compound & symmetry & case & functional & remark & result & measured \\
\hline
SnO$_{2}$ & P-3m1 & - & r²SCAN+D3(BJ) & - & volume per atom 13.3 Å³ per atom & SnO2 (P42/mnm): volume 11.91 Å³/atom (diffraction) \\
HfPdSi2 & Pmc21 & (010) surface, 20.9 Å film & r2SCAN & - & average nearest-neighbor distance 2.545 Å; vertical distance between the film's topmost and bottommost nuclei 19.86 Å; shortest nearest-neighbor distance 2.448 Å & - \\
In$_{2}$Bi$_{2}$Sb$_{2}$Te$_{9}$ & C2/m & free-standing 2D crystal, 1-layer-thick film & HSE06+D3(BJ) & doubtful: it includes the strain energy of another functional's geometry & formation energy from the elements -0.11 eV per atom & - \\
Bi2Se2Te & Immm & (100) surface, 8.5 Å film & HSE06 & - & theoretical E$_{g}$ (direct) 1.656 eV & bulk Bi2Se2Te (alloy, R-3m): band gap 0.25 eV (ARPES at 10-80 K) \\
VO & P4/nmm & (100) face, slab thickness = 12.6 Å & HISS & - & theoretical energy band gap 0.00 eV & - \\
AlGa$_{3}$In$_{2}$As$_{6}$ & Pmm2 & Se$_{As}$ defect (site 4 of 4), on 1 of 12 sublattice sites & WC & doubtful: it includes the strain energy of another functional's geometry & substitution energy -0.07 eV & - \\
AlSc$_{2}$Y$_{3}$N$_{6}$ & C2/m & (010) face, slab thickness = 9.8 Å & r2SCAN & - & surface energy per unit area 2.26 J/m2 & - \\
MnCo5Zn2 & I4/mmm & (100) surface, 4.0 Å film & HSE06 & - & density of states N(E) averaged over approximately E$_{F}$ ± 0.2 eV 0.303 states/eV per atom; spin polarization near the Fermi level -15.76 %; highest spin magnetic moment among all atomic sites 4.155 Bohr magnetons & - \\
Ti4NiC2 & Cmcm & - & r2SCAN & - & lattice parameter along the a axis 3.082 Å; cell parameter along the b axis 10.24 Å; cell length c 10.96 Å & - \\
Mo$_{2}$TiZrC$_{4}$ & C2/m & (010) face, slab thickness = 6.2 Å & HISS & - & theoretical energy band gap 0.00 eV & - \\
PtSn$_{2}$TaSe$_{8}$ & P3m1 & S$_{Se}$ defect (site 5 of 8), on 1 of 32 sublattice sites & r²SCAN+rVV10 & - & lattice parameter along the a axis 3.710 Å; cell length c 24.21 Å; ⟨d⟩ from the doped site to its 3 NNs 2.417 Å; change in average atomic volume -0.454 % & - \\
Pd$_{14}$NbSc & P4/mmm & neutral V$_{Pd}$ defect (site 1 of 5), 32 atoms per supercell, pure elements as reference & OFR2 & doubtful: it includes the strain energy of another functional's geometry & formation enthalpy 1.51 eV & - \\